Q: What does DFT (PBEsol) give for Ir3 Pb1 Sn2 (space group No. 155)?
A: The density of states within about 0.4 eV of the Fermi level is 0.486 states/eV per atom.

Task: estimate the DFT-LDA result for Co1 Cu1 Ru2 (space group No. 166) (remark: doubtful).
Answer: magnetic moment 0.00 μB per atom

Task: estimate the DFT (r2SCAN) result for ordered PbGe0.5Si0.5 (space group No. 156).
Answer: density 7.174 g/cm³, mean distance to the nearest neighbour 2.673 Å, lattice constant a 4.001 Å, lattice constant c 17.20 Å and mean distance from the Pb site to its 4 nearest neighbours 3.040 Å

Task: estimate the mTASK result for As2 Ge1 O8 Sr1 (space group No. 12) (remark: doubtful).
Answer: hole mass (harmonic mean over directions) 2.072 m_e

Task: estimate the DFT (PBEsol) result for Al1 Bi7 Ga6 (space group No. 160).
Answer: elastic constant C33 75.90 GPa, elastic constant C44 17.78 GPa, Poisson's ratio (Hill average) 0.296, longitudinal speed of sound in a polycrystal 3.103 km/s, transverse speed of sound in a polycrystal 1.670 km/s and elastic Debye temperature 175.2 K

Task: estimate the DFT (r2SCAN) result for Al1 Co1 La1 (space group No. 12).
Answer: density of states within about 0.2 eV of the Fermi level 0.632 states/eV per atom and resistivity times mean free path, ρλ (mean over directions) 21.20 10⁻¹⁶ Ω m²

Task: estimate the DFT (r2SCAN) result for ordered Cd0.25Zn0.75Se (space group No. 115) (-1.5% isotropic strain within the (110) plane).
Answer: volume 23.9 Å³ per atom

Q: What does DFT (r2SCAN) give for Rh1 Sn2 (space group No. 140) (+1% isotropic strain within the (110) plane)?
A: The strain normal to the (110) plane is -0.807 %.

Q: What does r²SCAN+SOC give for Mo4 S1 Se5 Te2 (space group No. 6) (remark: doubtful)?
A: The electron effective mass is 0.62 electron masses.

Q: What does HSE06+D3(BJ) give for C2 Hg1 N2 (space group No. 122) (external pressure of 0.5 GPa)?
A: The calculated band gap is 6.13 eV.

Task: estimate the DFT (r2SCAN) result for As1 Bi1 Mo1 (space group No. 12).
Answer: lowest optical phonon at the zone centre (negative if imaginary) 45.00 cm⁻¹

Task: estimate the hybrid DFT (HSE06) result for B2 Co3 Sc1 (space group No. 191) (under uniaxial strain of +2% in the [11-20] direction).
Answer: calculated band gap 0.00 eV

Task: estimate the DFT-LDA result for Ca1 Cu2 Zn2 (space group No. 139).
Answer: density of states within about 0.2 eV of the Fermi level 0.444 states/eV per atom

Task: estimate the vdW-DF-cx result for 1T-NbSe2 (space group No. 164) (uniaxial [1-100] strain of +1.5%, laterally clamped).
Answer: density of states within about 0.2 eV of the Fermi level 0.621 states/eV per atom, mean Fermi velocity 4.412 10⁵ m/s, energy relative to the unstrained cell 2.183 meV/atom and uniaxial stress, positive in tension 1.877 GPa

Q: What does DFT (r2SCAN) give for Co4P4SeS3 (space group R3)?
A: The formation energy is -0.57 eV per atom.

Task: estimate the PET-OMAD-S (machine-learned potential) result for In1 Sb1 Sn1 (space group No. 186) (under uniaxial strain of +2.4% in the [0001] direction).
Answer: volume 29.1 Å³ per atom

Task: estimate the hybrid DFT (HSE06) result for Lu3 Mg1 O1 (space group No. 221).
Answer: formation energy -1.14 eV per atom

Q: What does DFT (PBEsol) give for ordered Sn0.5Ge0.5 (space group No. 166) (+2% isotropic strain within the (0001) plane)?
A: The volume is 29.6 Å³ per atom.

Q: What does MACE-MPA-0 (machine-learned potential) give for Cd1 In2 Zr1 (space group No. 123) (remark: without LO-TO splitting)?
A: The highest zone-center phonon is 166 cm⁻¹.

Task: estimate the DFT (PBEsol) result for Au1 Ni1 Pb2 (space group No. 164) (-2.4% isotropic strain within the (10-10) plane) (remark: without LO-TO splitting).
Answer: highest zone-center phonon 230 cm⁻¹

Q: What does hybrid DFT (HSE06) give for Ca1 Co1 Sn1 (space group No. 129)?
A: The density of states within about 0.2 eV of the Fermi level is 0.366 states/eV per atom, the spin polarisation near the Fermi level is 5.84 %, the shear modulus (Hill average) is 29.89 GPa, the Young's modulus (Hill average) is 74.95 GPa, the elastic constant C11 is 120.0 GPa and the elastic constant C12 is 11.70 GPa.

Task: estimate the DFT-LDA result for Ag3 P1 S4 (space group No. 121).
Answer: calculated smallest direct gap 1.095 eV
As measured, Ag3 P1 S4 (Pmn21) has an optical gap of 2.43 eV (at room temperature, by diffuse reflectance).

Task: estimate the hybrid DFT (HSE06) result for SnPb2CGe2 (space group I-4m2).
Answer: volume 26.0 Å³ per atom

Task: estimate the DFT (r2SCAN) result for As2 Nb1 P2 W1 (space group No. 8).
Answer: calculated band gap 0.00 eV

Task: estimate the optB88-vdW result for TaTi3Si4 (space group Pm).
Answer: volume 15.0 Å³ per atom

Q: What does DFT (r2SCAN) give for Fe1 O1 Zr3 (space group No. 221) (keeping the Zr3TiO lattice)?
A: The lowest optical phonon at the zone centre (negative if imaginary) is 115.6 cm⁻¹.

Q: What does DFT (PBEsol) give for V6AlGe (space group Amm2) (remark: without LO-TO splitting)?
A: The highest zone-center phonon is 413 cm⁻¹.

Q: What does SCAN give for Rb2LiBi (space group Cmcm)?
A: The volume is 41.3 Å³ per atom.

Q: What does DFT (r2SCAN) give for Br1 Cl4 Cs2 I1 Te1 (space group No. 107)?
A: The formation energy is -1.43 eV per atom.

Q: What does hybrid DFT (HSE06) give for Li3 Na1 Se4 Sr2 (space group No. 8)?
A: The bulk modulus is 37 GPa.

Q: What does DFT (PBEsol) give for Al1 Bi1 Li1 O6 Sc1 (space group No. 146) (under uniaxial strain of -1.5% in the [1-100] direction)?
A: The energy relative to the unstrained cell is 1.428 meV/atom and the uniaxial stress, positive in tension is -2.798 GPa.

Task: estimate the DFT (r2SCAN) result for Cd3 Pb2 S1 Te4 (space group No. 160).
Answer: electron effective mass 0.21 electron masses